Simulation summary

CdPdO2 [P4/mmm, no. 123] | MACE-MPA-0 (machine-learned potential) | GH: 36.69 GPa | Young's modulus (Voigt–Reuss–Hill average): 101.6 GPa | elastic modulus C11: 301.1 GPa | elastic modulus C12: 172.7 GPa | elastic modulus C13: 74.88 GPa | elastic modulus C33: 176.0 GPa
AlInGa6Sb6As2 [Imm2], -2.4% uniaxial strain along [010], other dimensions held | PET-OMat-S+D3(BJ) (machine-learned potential) | E_strained − E_unstrained: 4.988 meV per atom | axial stress under uniaxial loading (tensile positive): -2.401 GPa
CrFe3O6 [R3, no. 146], biaxially strained by +2% in the (0001) plane, cell otherwise fixed | PBE (remark: doubtful) | E_strained − E_unstrained: 10.65 meV per atom
CaHfCd4Sb4 [P2/m, no. 10] | MACE-MPA-0 (machine-learned potential) (remark: doubtful: it relaxed to a cell whose proportions differ from the given one's by over 8%; without LO-TO splitting) | highest optical phonon frequency at Γ: 150 cm⁻¹
PbGe [F-43m, no. 216], constrained to the SnGe lattice | PBE | avg. NN distance rNN: 2.694 Å | ⟨d⟩ from the Pb site to its 4 NNs: 2.694 Å
ZrSi2O6 [C2/c, no. 15] | PBE | average volume per atom: 13.3 A^3/atom
Mn2AuAl [Pmmm, no. 47], (001)-plane biaxial strain: +1.5% | WC | mean density of states in a window of roughly ±0.2 eV centred on EF: 0.799 states/eV per atom | avg. Fermi velocity vF: 3.118 10⁵ m/s | spin polarisation of the electronic states near the Fermi level: -44.21 % | max. atomic spin moment ms: 2.885 Bohr magnetons
TiSnS3Se [P3m1, no. 156], (0001)-plane biaxial strain: +2.4% | r2SCAN+rVV10 | lowest ω_opt(Γ) (< 0 if imaginary): 27.85 cm⁻¹
Ba2RuSnO6 [P4/mmm, no. 123], uniaxial strain ε = +2% along [100] | PET-OMat-S (machine-learned potential) | E_strained − E_unstrained: 3.426 meV per atom | axial stress under uniaxial loading (tensile positive): 3.885 GPa
Hf3ZrCN3 [R3m, no. 160] | r²SCAN | mean density of states in a window of roughly ±0.2 eV centred on EF: 0.279 states/eV per atom
14H-SiC [P3m1] | PBEsol | lattice constant a: 3.079 Å | unit cell dimension c: 35.24 Å | density: 3.223 g/cm³ | avg. NN distance rNN: 1.885 Å | shortest interatomic distance involving Si: 1.884 Å [expt.: a = 3.08, c = 35.277 Å (diffraction); SiC (6H, P63mc): density 3.22 g/cm³ (ceramic, hot pressed, 92% 6H with minor other polytypes, minimal porosity)]
Ba3TaTi2O9 [Cmmm, no. 65], uniaxial strain ε = -0.5% along [001] | SevenNet-l3i5 (machine-learned potential) | average volume per atom: 13.6 A^3/atom
TlGaSeTe [P-6m2, no. 187] | r2SCAN+rVV10 | formation energy: -0.32 eV/atom
ZrIr4Zn [F-43m, no. 216], at p = 3 GPa | LDA | mean density of states in a window of roughly ±0.2 eV centred on EF: 0.782 states/eV per atom
ordered In0.75Al0.25N [P3m1, no. 156] | LDA (remark: doubtful: it includes the strain energy of another functional's geometry) | formation energy: -0.51 eV/atom
Cs2PtCl6 (cesium chloroplatinate) [Fm-3m, no. 225] | PBEsol | computed band gap: 1.95 eV [expt.: optical gap 2.16 eV (powder)]
Li4AgBr5 [I4/mmm] | vdW-DF-cx | average volume per atom: 21.2 A^3/atom
ReSTe [P-6m2, no. 187] | r2SCAN+rVV10 | formation energy: -0.06 eV/atom
AuMn [Pm-3m] | PBEsol (remark: not the ground state) | K0: 138 GPa
ZrV4C3 [P63/mmc, no. 194], at p = 5 GPa | PBEsol | average volume per atom: 10.8 A^3/atom
TiCoGe2Si2 [R3m, no. 160] | PBE | formation energy: -0.28 eV/atom
GeSe (germanium monoselenide), nanosheet, biaxial in-plane strain ε = -1% | PW91 | E_vac − E_CBM: 3.42 eV
ordered Hg0.5Zn0.5Te [R3m, no. 160], (11-20)-plane biaxial strain: +2.4% | PBE | lowest ω_opt(Γ) (< 0 if imaginary): 30.46 cm⁻¹
PdSb (palladium antimonide) [F-43m, no. 216] | r²SCAN | average volume per atom: 26.4 A^3/atom [expt.: PdSb (P63/mmc): volume 20.10 Å³/atom (diffraction)]
NbCr3Rh2C [I-42d] | PBE | average volume per atom: 13.3 A^3/atom
InGa5P3As3 [Pm, no. 6], uniaxial strain ε = -1.5% along [100] | PBEsol | average volume per atom: 22.0 A^3/atom
cubic BaTiO3 [Pm-3m], +1.8% shear strain between [001] and [110] | r²SCAN | avg. NN distance rNN: 2.161 Å | minimum first-shell distance around Ba: 2.809 Å | maximum distance from Ba to its first-shell neighbors: 2.845 Å
Cu3Au-type MnPt3 | PW91 (remark: doubtful) | mean density of states in a window of roughly ±0.2 eV centred on EF: 0.790 states/eV per atom | avg. Fermi velocity vF: 3.952 10⁵ m/s
ZrNbO4 [P-4m2, no. 115] | PBE | average volume per atom: 11.1 A^3/atom
PbAl2Te4 [I422] | PBEsol | density: 5.928 g/cm³ | avg. NN distance rNN: 2.747 Å | lattice constant a: 8.070 Å | unit cell dimension c: 6.639 Å | ⟨d⟩ from the Pb site to its 8 NNs: 3.396 Å
InBP2 [P3m1, no. 156], under uniaxial strain of +3% in the [0001] direction, other dimensions fixed | PBEsol | computed band gap: 0.00 eV
La2YLuO6 [P3m1, no. 156], (0001)-plane biaxial strain: -2.25% | PBEsol | E_strained − E_unstrained: 13.14 meV per atom | mean in-plane stress σ∥ (positive = tensile): -6.599 GPa